Simulation summary

HfSn₃O₅ (space group P2₁/c) / r2SCAN+rVV10 / theoretical VBM–CBM gap: 0.00 eV
SrMo₈O₁₂ (space group P4/mnc), (110) surface plane / r2SCAN / electron work function: 3.62 eV
InRhVO₆ (space group Pmmn) / PET-OMat, harmonic, on a structure that the potential relaxed and DFT didn't / frequency of the softest zone-centre optic mode with a machine-learning interatomic potential (negative when imaginary): 34 cm-1 / maximum phonon frequency at Γ from a machine-learned interatomic potential (no NAC): 951 cm-1 / phonon ω_min over cell-doubling q (ML potential, < 0 if imaginary): 17 cm-1 / MLIP minimum phonon frequency ω_min (negative if imaginary, otherwise 0): 0 cm-1 / MLIP maximum phonon frequency: 951 cm-1 / mean phonon frequency ⟨ω⟩ (MLIP): 380 cm-1
Ru₃S₅F₂ (space group Pc) / r2SCAN+rVV10 / maximum atomic magnetic moment μ_max: 1.06 μB / μ_0M_s: 0.00 T / energy by which FM order is favored over the best competing order: -12 meV per magnetic atom
MnFeAl₃Si (space group P4₂/mnm) / r2SCAN / theoretical VBM–CBM gap: 0.00 eV
Lu₂MnO₄ (space group Pbca) / r2SCAN+U / net magnetization: 0.00 μB per atom
Co₂IrO₄ (space group C222₁) / r2SCAN+U / density ρ: 8.06 g/cc / E_compound − E_competing phases: 69 meV atom⁻¹ / D(EF): 0.22 per eV per atom
SbAs (space group Pnma) / r2SCAN+rVV10 / density ρ: 5.99 g/cc / E_compound − E_competing phases: 14 meV atom⁻¹ / cohesion energy: 2.91 eV per atom / D(EF): 0.03 per eV per atom [experiment: SbAs (hexagonal, R-3m): density 6 g/cm³ (298 K)]
Sr₄FeCuZn₂Ge₄ (space group P3m1) / r2SCAN / density ρ: 5.09 g/cc / E_compound − E_competing phases: 61 meV atom⁻¹ / cohesion energy: 3.34 eV per atom / D(EF): 0.17 per eV per atom
CoBr₂ (space group P3̄m1) / HSE06 / theoretical smallest direct gap: 3.50 eV [experiment: CoBr2 (P-3m1): band gap 3.0 eV (film, 1 layer, scanning tunnelling spectroscopy)]
Fe₂₁Ga₇O₄₀ (space group P1) / r2SCAN+U / density ρ: 5.20 g/cc / E_compound − E_competing phases: 35 meV atom⁻¹
Cr2InAs3 (space group Pmn21) / r2SCAN+rVV10 / theoretical VBM–CBM gap: 0.00 eV
LaPaB₈ (space group P4₂/mnm) / PBEsol / V/N: 10.4 Å³ per atom
Mo5P3 (space group Pm) / r2SCAN+rVV10 / formation energy from the elements: -0.44 eV per atom
Bi₂GeSb₂Te₄ (space group P3̄m1) / r2SCAN+D4 / elastic shear modulus: 22 GPa / Young's modulus (Y): 54 GPa
Y₄TiSb₅ (space group P3̄m1) / r2SCAN+rVV10 (remark: the magnetic order is undecided) / maximum atomic magnetic moment μ_max: 0.77 μB / μ_0M_s: 0.04 T / unsigned degree of spin polarisation at EF: 7 % / energy by which FM order is favored over the best competing order: 2 meV per magnetic atom
WOs9 (space group P63/mmc) / r2SCAN / incompressibility: 417 GPa
Sr3Ca5Mn8O24 (space group Pmc21) / r2SCAN / incompressibility: 196 GPa
Bi₂IrVTe₆ (space group P3) / r2SCAN+rVV10 / density ρ: 7.91 g/cc / E_compound − E_competing phases: 79 meV atom⁻¹ / cohesion energy: 3.55 eV per atom / D(EF): 0.44 per eV per atom
MnCoIrSi (space group P4/nmm) / r2SCAN / net magnetization: 1.25 μB per atom
CaMgCu₂As₂ (space group P2₁/m) / r2SCAN / net magnetization: 0.00 μB per atom
MnFeAl₂ (space group I4/mmm) / PBEsol / elastic shear modulus: 76 GPa / Young's modulus (Y): 197 GPa
Mn₂Te₃ (space group P3̄1c) / r2SCAN / formation energy from the elements: -0.46 eV per atom
SrErAgSi3 (space group Fmmm) / r2SCAN / V/N: 21.3 Å³ per atom
Ca₃La₂As₄ (space group Pnma), spin-restricted / r2SCAN / density ρ: 4.47 g/cc / cohesion energy: 4.33 eV per atom
MnPdPt (space group P4/mmm), (001) surface plane / r2SCAN / surface formation energy: 1.74 J m-2
Y2VTe5 (space group Cmcm) / r2SCAN+rVV10 (remark: the magnetic order is undecided) / maximum atomic magnetic moment μ_max: 2.22 μB / μ_0M_s: 0.12 T / unsigned degree of spin polarisation at EF: 62 % / energy by which FM order is favored over the best competing order: 0.0 meV per magnetic atom
MnCuP (space group Pnma) / r2SCAN / elastic shear modulus: 47 GPa / Young's modulus (Y): 122 GPa
Cu₃SiO₅ (space group Pc) / r2SCAN / maximum atomic magnetic moment μ_max: 0.61 μB / μ_0M_s: 0.00 T / energy by which FM order is favored over the best competing order: -57 meV per magnetic atom
Ag₂PtMoTe₆ (space group P2₁/c) / r2SCAN+rVV10 / density ρ: 7.98 g/cc / E_compound − E_competing phases: 47 meV atom⁻¹ / cohesion energy: 3.55 eV per atom / D(EF): 0.07 per eV per atom
Pt₂MoO₇ (space group C2) / r2SCAN / formation energy from the elements: -1.13 eV per atom
Ni₃V₂O₆ (space group P1̄) / r2SCAN+U / incompressibility: 171 GPa